First-principles data

- YAl₃Te₆ in No. 10: r2SCAN+rVV10 net moment 0.0 μB per atom
- SrGa2Te4 in P4/nbm: G0W0 from r2SCAN (with r2SCAN's spin-orbit coupling added) calculated least direct gap by G0W0 with spin-orbit coupling 1.09 eV, calculated excess of the least direct gap over the band gap by G0W0 with spin-orbit coupling 0.00 eV
- SiB₆CP₆ in No. 160: r2SCAN+rVV10 mean linear thermal expansion at 300 K in the full quasi-harmonic approximation by r2SCAN 3.1 10⁻⁶/K, share of the positive part of the expansion at 300 K that modes with a negative Grüneisen parameter cancel, by r2SCAN 0.00 %
- BeScTa₂N₄ in No. 10, (001) surface plane: r2SCAN surface energy 1.5 J/m²
- Ac3GeS2 in C2/c, (131) surface: r2SCAN surface energy 0.6 J/m²
- wolframite-type MgMoO4 in P2/c, (110) surface: r2SCAN surface energy 0.7 J/m²
- Ba₄As₂Se in No. 122: r2SCAN net moment 0.0 μB per atom
- Ba₅IrO₈ in No. 2: HSE06 calculated least direct gap 2.07 eV
- ZnP2 in P41212, carriers: holes: HSE06 with spin-orbit coupling where it matters, averaged at 300 K mean hole mass in HSE06 0.62 mₑ [measured: ZnP2 (P21/c): hole mass 4.27 m_e (along a, exciton reflectivity and transmission spectra)]
- CsNbO₃ in No. 99: HSE06 energy of formation -2.5 eV per atom
- Gd₂Si₂O₇ in No. 2: an estimate of Ce³⁺'s light (r2SCAN+U ΔSCF and a learned potential's force constants, scaled to measurement) estimated energy of Ce³⁺'s 5d-4f emission 3.30 eV
- Mg(NH₂)F in No. 25: r2SCAN shear modulus 12 GPa, Young's modulus 31 GPa